First-principles data

With SevenNet-l3i5 (machine-learned potential), we obtain for Ca4SnGeSe6 (C2/m) an isotropic shear modulus μ (Hill approximation) of 25.21 GPa, a VRH Young's modulus of 63.61 GPa, a Poisson's ratio ν_H in the Hill approximation of 0.262, a v_L (polycrystal) of 4.256 km/s, a transverse sound velocity v_t of the polycrystalline aggregate of 2.417 km/s and a Debye temperature derived from elastic moduli of 268.4 K. With PET-OMat-S (machine-learned potential), we obtain for Fe2Mn3Pd4 (C2/m, no. 12) (remark: not the ground state) an isotropic shear modulus μ (Hill approximation) of 48.50 GPa, a VRH Young's modulus of 116.8 GPa, a Poisson's ratio ν_H in the Hill approximation of 0.203, a v_L (polycrystal) of 3.778 km/s, a transverse sound velocity v_t of the polycrystalline aggregate of 2.305 km/s and a Debye temperature derived from elastic moduli of 313.0 K. With SevenNet-l3i5 (machine-learned potential), we obtain for Co2PtPd (P4/mmm, no. 123) an isotropic shear modulus μ (Hill approximation) of 78.93 GPa, a VRH Young's modulus of 207.8 GPa, a single-crystal elastic constant C11 of 331.8 GPa, a single-crystal elastic constant C12 of 77.48 GPa, a single-crystal elastic constant C13 of 149.0 GPa and a single-crystal elastic constant C33 of 285.5 GPa. With PET-OMat-S (machine-learned potential), we obtain for Mo2Co3Al (P4/mmm, no. 123) an isotropic shear modulus μ (Hill approximation) of 116.0 GPa, a VRH Young's modulus of 296.1 GPa, a relative energy vs. the Cmmm polymorph of -66.74 meV per atom, a Poisson's ratio ν_H in the Hill approximation of 0.277, a v_L (polycrystal) of 6.541 km/s and a transverse sound velocity v_t of the polycrystalline aggregate of 3.634 km/s. Calculations on Gd4BiSbO4 (P4/mmm) with MACE-MPA-0 (machine-learned potential) yield an isotropic shear modulus μ (Hill approximation) of 32.82 GPa, a VRH Young's modulus of 85.67 GPa, a single-crystal elastic constant C11 of 130.1 GPa, a single-crystal elastic constant C12 of 73.45 GPa, a single-crystal elastic constant C13 of 42.93 GPa and a single-crystal elastic constant C33 of 98.07 GPa. With MACE-MPA-0 (machine-learned potential), we obtain for CsErTe2 (R-3m, no. 166) an isotropic shear modulus μ (Hill approximation) of 15.23 GPa, a VRH Young's modulus of 38.11 GPa, a single-crystal elastic constant C11 of 47.69 GPa, a single-crystal elastic constant C12 of 11.73 GPa, a single-crystal elastic constant C13 of 15.16 GPa and a single-crystal elastic constant C33 of 51.02 GPa. Calculations on W5Ni (Cmmm, no. 65) with SevenNet-l3i5 (machine-learned potential) yield an isotropic shear modulus μ (Hill approximation) of 63.39 GPa, a VRH Young's modulus of 176.2 GPa, a Poisson's ratio ν_H in the Hill approximation of 0.390, a v_L (polycrystal) of 4.489 km/s, a transverse sound velocity v_t of the polycrystalline aggregate of 1.905 km/s and a Debye temperature derived from elastic moduli of 257.2 K. Calculations on CoNi2Sb8 (P-1, no. 2) with MACE-MPA-0 (machine-learned potential) yield an isotropic shear modulus μ (Hill approximation) of 29.19 GPa, a VRH Young's modulus of 78.14 GPa, a Poisson's ratio ν_H in the Hill approximation of 0.338, a v_L (polycrystal) of 3.967 km/s, a transverse sound velocity v_t of the polycrystalline aggregate of 1.961 km/s and a Debye temperature derived from elastic moduli of 230.9 K. With r2SCAN+D3(BJ), we obtain for Mo2VReS8 (Imm2) an isotropic shear modulus μ (Hill approximation) of 41.28 GPa, a VRH Young's modulus of 100.5 GPa and a Poisson's ratio ν_H in the Hill approximation of 0.217. With r2SCAN+rVV10, we obtain for CO2 (carbon dioxide) (P42/mnm, no. 136) (starting from the P41212 structure) an isotropic shear modulus μ (Hill approximation) of 5.44 GPa, a VRH Young's modulus of 13.99 GPa, a relative energy vs. the Pbcn polymorph of -4.79 meV per atom and a Poisson's ratio ν_H in the Hill approximation of 0.287. In experiments on CO2 (Pa-3), the Poisson's ratio is 0.26 (80 K). In experiments on CO2 (solid, Pa-3), the Young's modulus is 13.12 GPa (80 K). Calculations on RbCoGaF6 (P-31c) with MACE-MPA-0 (machine-learned potential) yield an isotropic shear modulus μ (Hill approximation) of 14.15 GPa, a VRH Young's modulus of 36.95 GPa, an ω_max(Γ) of the simulation cell of 480.5 cm-1, an energy relative to the P312 ordering of -3.041 meV per atom, a Poisson's ratio ν_H in the Hill approximation of 0.306 and a v_L (polycrystal) of 3.803 km/s. With BEEF-vdW, we obtain for Sr2SeI2 (R-3m) (on the lattice of Sr2TeI2) an isotropic shear modulus μ (Hill approximation) of 4.21 GPa, a VRH Young's modulus of 10.62 GPa, a single-crystal elastic constant C11 of 26.91 GPa, a single-crystal elastic constant C12 of 5.14 GPa and a single-crystal elastic constant C13 of 1.91 GPa.